Calculated properties

When Ni3In (Pm-3m) (-2.4% uniaxial strain along [001]) is calculated with HSE, the magnetization M is 0.36 Bohr magnetons per atom.

When CsVSSe₂ (P1̄) is calculated with HSE, the magnetization M is 0.20 Bohr magnetons per atom.

When Mn₂BiSe (C2/m) is calculated with DFT-LDA, the magnetization M is 2.18 Bohr magnetons per atom.

We ran AM05 on B2 TiCo (remark: doubtful: the run may have ended in a false, metastable or unconverged electronic or spin state) and found that its magnetization M is 0.00 Bohr magnetons per atom.

We ran r²SCAN on NbMnGa (I4mm) (remark: doubtful: it relaxed to a cell whose proportions differ from the given one's by over 8%) and found that its magnetization M is 0.50 Bohr magnetons per atom.

When VWSe₃Te (P3m1) is calculated with DFT-LDA, the magnetization M is 0.12 Bohr magnetons per atom.

When Fe3Si (Fm-3m) (-3.6% uniaxial strain along [110], other dimensions held) is calculated with GGA-PBEsol, the magnetization M is 1.07 Bohr magnetons per atom. Experiment gives unstrained Fe3Si (Fm-3m) a saturation moment per atom of 1.2 μB (saturation magnetization).

When Ag₃CeBi₂ (P3̄m1) is calculated with HSE, the magnetization M is 0.17 Bohr magnetons per atom.

When CuCrO₂ (Cmcm) (P = 4.5 GPa) is calculated with AM05+U, the magnetization M is 0.00 Bohr magnetons per atom.

We ran DFT-LDA on NbFeIr₆ (P6̄m2) (remark: not the ground state) and found that its magnetization M is 0.33 Bohr magnetons per atom.

We ran r2SCAN+rVV10 on MgScCo₃Ni (R3m) and found that its magnetization M is 0.67 Bohr magnetons per atom.

We ran r²SCAN on Ni₃V₂O₈ (P1̄) and found that its magnetization M is 0.31 Bohr magnetons per atom.

We ran GGA-PBEsol on Ni₂PtAu₉ (C2/m) and found that its magnetization M is 0.03 Bohr magnetons per atom.

We ran r²SCAN on Pt8NiPd (P4/m) (+1.6% biaxial strain in the (001) plane, other dimensions held) (remark: doubtful: the run may have ended in a false, metastable or unconverged electronic or spin state) and found that its magnetization M is 0.32 Bohr magnetons per atom.

We ran DFT-LDA on HfZrMoCo (P4mm) and found that its magnetization M is 0.00 Bohr magnetons per atom.

When ScSbNi₂O₆ (R3) ((112̄0) in-plane biaxial strain of -1%) is calculated with vdW-DF2 (remark: not the ground state), the magnetization M is 0.40 Bohr magnetons per atom.